DFT results

At the r2SCAN level, HfZrSbN [#187] shows an average volume per atom of 17 Å^3/atom.

According to HSE06, Al5NAs2PSb [#8] has an average volume per atom of 20 Å^3/atom.

According to HSE06, V2GaC MAX phase (uniaxially strained by +3.6% along [11-20]) has an average volume per atom of 12 Å^3/atom.

In experiments on unstrained Mg2GeO4 (Fd-3m), the volume is 10.01 Å³/atom (diffraction). According to PET-OMAD-S (machine-learned potential), Mg2GeO4 [Fd-3m] (-3% uniaxial strain along [001]) has an average volume per atom of 10 Å^3/atom.

In experiments on CaMgSi (Pnma), the volume is 22.68 Å³/atom (100 K, diffraction). At the LDA level, calcium magnesium silicide [#129] shows an average volume per atom of 22 Å^3/atom.

Measurements on BaSiF6 (R-3m) find a volume of 13.08 Å³/atom (diffraction). According to PBEsol+D3, BaSiF6 [Fm-3m] has an average volume per atom of 19 Å^3/atom.

At the r2SCAN level, Al2B3P4Sb [#160] shows an average volume per atom of 16 Å^3/atom.

At the PBEsol level, Ag2Ga2S3Te [#5] shows an average volume per atom of 23 Å^3/atom.

According to EAM (force field), Pt3AuAl8 [#221] has an average volume per atom of 18 Å^3/atom.

At the SCAN+rVV10 level, AuAsTe4 [#12] shows an average volume per atom of 26 Å^3/atom.

At the rev-vdW-DF2 level, LaTeCl [#186] shows an average volume per atom of 33 Å^3/atom.

At the PET-OMat-S+D3(BJ) (machine-learned potential) level, AlPS3Se [#1] ((001) biaxial strain, ε = +1.6%) shows an average volume per atom of 23 Å^3/atom.